Calculated properties

Ti4AlGeN2 in P-6m2, no. 187
functional: GGA-PBEsol
volume per atom: 12.7 Å^3/atom

Hf4CoAg in P4/mmm, no. 123
functional: rMS-RPBEl
volume per atom: 18.9 Å^3/atom

PdPtAuCu2 in Cm, no. 8, under 2.5 GPa pressure
functional: PET-OMat-S (machine-learned potential)
volume per atom: 14.4 Å^3/atom

MgGa3 in P4/mmm, no. 123
functional: GGA-PBEsol
volume per atom: 17.7 Å^3/atom

SnSi9 in R3m, no. 160
functional: HSEsol
volume per atom: 21.1 Å^3/atom

BeLiVO4 in I-4, +1.5% biaxial strain in the (100) plane
functional: SevenNet-0 (machine-learned potential)
volume per atom: 11.9 Å^3/atom

CaAlNi4 in F-43m
functional: DFT-LDA
volume per atom: 12.7 Å^3/atom

SrV2O6 in C2/m, no. 12
functional: GGA-PBEsol
volume per atom: 12.9 Å^3/atom
expt.: SrV2O6 (Pnma): volume 12.49 Å³/atom (diffraction)